First-principles data

r2SCAN run on Sr2Au3Ge (R-3m, No. 166), (0001) plane strained biaxially by +0.75% finished: mean atomic volume = 22.9 Å^3/atom
optB88-vdW run on Li2SrSiO4 (I-42m) finished: mean atomic volume = 11.3 Å^3/atom
PET-OMat-S (machine-learned potential) run on Ba2LaRuO6 (R-3, No. 148), +1% [11-20] uniaxial strain (remark: not the ground state) finished: mean atomic volume = 16.1 Å^3/atom; vs experiment: unstrained Ba2LaRuO6 (P-1): volume = 15.59 Å³/atom (diffraction)
MACE-MPA-0 (machine-learned potential) run on ZnSiO3 (Amm2, No. 38) finished: mean atomic volume = 13.5 Å^3/atom; vs experiment: ZnSiO3 (C2/c): volume = 11.05 Å³/atom (diffraction)
vdW-DF-C09 run on SrHfIrAl (F-43m, No. 216) finished: mean atomic volume = 18.8 Å^3/atom
LDA run on MgY2Au (P4/mmm, No. 123) finished: mean atomic volume = 23.0 Å^3/atom
PET-MAD-S 1.6 (machine-learned potential) run on Rh2PtCu3 (Amm2, No. 38) finished: mean atomic volume = 13.0 Å^3/atom
mBEEF run on AgCuCdSiTe4 (I-4, No. 82), (110) plane strained biaxially by -1% finished: mean atomic volume = 29.1 Å^3/atom
r2SCAN run on InAlP2 (P-4m2, No. 115) finished: mean atomic volume = 22.9 Å^3/atom
HSE06+D3(BJ) run on Po3Se4S2 (P1) finished: mean atomic volume = 26.4 Å^3/atom
SevenNet-0 (machine-learned potential) run on Hf2PdSi2 (Immm, No. 71) finished: mean atomic volume = 16.7 Å^3/atom
vdW-DF2 run on L12 PtCu3 finished: mean atomic volume = 14.3 Å^3/atom
AM05 run on In2GaAlP4 (R3m) finished: mean atomic volume = 22.8 Å^3/atom
r²SCANh+SOC run on BeZn4Se4Te (Cm) finished: mean atomic volume = 22.6 Å^3/atom
MACE-MPA-0 (machine-learned potential) run on La3ZnN (P4/mmm, No. 123) finished: mean atomic volume = 24.9 Å^3/atom
LDA run on NiGe (P2_13, No. 198) finished: mean atomic volume = 12.3 Å^3/atom; vs experiment: NiGe (Pnma): volume = 13.40 Å³/atom (diffraction)